First-principles data

formula & space group & case & method & result & observed \\
\hline
tetragonal intermetallic Mn$_{3}$CuAu & I4mm & - & r2SCAN & √⟨v_F²⟩ 5.31 10⁵ m/s & - \\
cubic intermetallic LuIn$_{3}$ & Pm$\bar{3}$m & - & r2SCAN, for the best-conducting or the mean polarisation & lowest plasmon resonance energy (max-conductivity or avg. polarization) 12.35 eV & - \\
Cd2SbBF4 & P212121 & - & r2SCAN+rVV10 & heat of formation -2.0 eV atom⁻¹ & - \\
hexagonal intermetallic YNiAl & P$\bar{6}$2m & - & r2SCAN & total magnetic moment per atom 0.0 Bohr magnetons per atom & - \\
zinc-blende indium phosphide & - & - & an independent-particle absorption spectrum (r2SCAN+rVV10, shifted to G0W0's gap) & refractive-index anisotropy at 1064 nm 0.000; refractive index at 1064 nm 3.15; calculated optical absorption edge minus bandgap 0.04 eV & refractive index = 3.549 (at 619.9 nm, spectroscopic ellipsometry) \\
rhombohedral lutetium oxychloride & R$\bar{3}$m & - & r2SCAN+rVV10 & total magnetic moment per atom 0.0 Bohr magnetons per atom & - \\
TaMo2SbS6 & C2/m & - & optB86b-vdW & total magnetic moment per atom 0.0 Bohr magnetons per atom & - \\
rhombohedral yttrium gallium arsenide (Y$_{3}$Ga$_{2}$As$_{2}$) & R$\bar{3}$m & - & r2SCAN & electron-phonon resistivity at 300 K 36 μΩ-cm & - \\
monoclinic silver magnesium fluoride (AgMgF$_{5}$) & C2/c & gap: G0W0, wavelength: 589, thickness: 500 & r2SCAN & calculated Kane energy parameter of the lowest vertical band-to-band transition 0.00 eV & - \\
rhombohedral gold tin antimonide (Au$_{2}$SnSb$_{3}$) & R$\bar{3}$ & - & r2SCAN+rVV10 & integrated solar absorptance A$_{sol}$ of an optically flat surface 33 %; localised surface plasmon Q factor (−ε$_{1}$/ε$_{2}$) for 633 nm light 0.32; reflectivity at 633 nm 65 %; visible light transmittance of a film 10 nm thick 15 %; reflectance contrast between polarisations at 633 nm 5 points; mean imaginary relative permittivity ε″ due to interband transitions in the 800–2500 nm range 51.9 & - \\
CsInSBr₂ & No. 64 & - & r2SCAN+rVV10 & ρ 4.23 g/cc; energy above the convex hull of competing phases 61 meV atom⁻¹; cohesive energy per atom 3.22 eV atom⁻¹ & - \\
anti-CdCl2-type Cs2O & R-3m & - & HSE06 & calculated minimum direct band gap 2.93 eV & smallest direct gap = 2.2 eV (powder, 4.2 K, optical absorption) \\
hexagonal intermetallic Rh$_{4}$PbBi & P$\bar{6}$m2 & - & r2SCAN & total magnetic moment per atom 0.0 Bohr magnetons per atom & - \\
InSeI & Pnma & - & r2SCAN with spin-orbit coupling & r²SCAN spin-splitting energy ΔE at the VBM 0.000 meV; α$_{R}$ (VBM, r2SCAN) 0.00 eV Å; spin splitting at the bottom of the conduction band with the r2SCAN meta-GGA 0.000 meV; α$_{R}$ (CBM, r2SCAN) 0.00 eV Å; valley splitting at the valence band maximum (r2SCAN) 0.000 meV & - \\
hexagonal potassium yttrium iodide (KYI$_{3}$) & P6$_{3}$22 & - & r2SCAN & ρ 3.70 g/cc; energy above the convex hull of competing phases 58 meV atom⁻¹; cohesive energy per atom 3.27 eV atom⁻¹; DOS at E$_{F}$ 0.35 per eV per atom & - \\
CsCl-type MgRh & Pm$\bar{3}$m & - & PBEsol, at 300 K with vibrations & PBEsol volume at 300 K including vibrational effects 14.84 Å3/atom & volume = 14.88 Å³/atom (diffraction) \\